BaEr2NiO5 (Immm): calculated and measured properties

Volume: calculated: r²SCAN+U 13.36 Å³/atom; SevenNet-0 (machine-learned potential) 13.7 Å³/atom; PBE 13.58 Å³/atom; PBEsol 13.04 Å³/atom; PET-OMat-S (machine-learned potential) 13.72 Å³/atom; rigid-ion Morse (force field) 13.72 Å³/atom; r²SCAN 13.48 Å³/atom | expt.: 13.53 Å³/atom (diffraction); 13.47 Å³/atom (294 K, diffraction)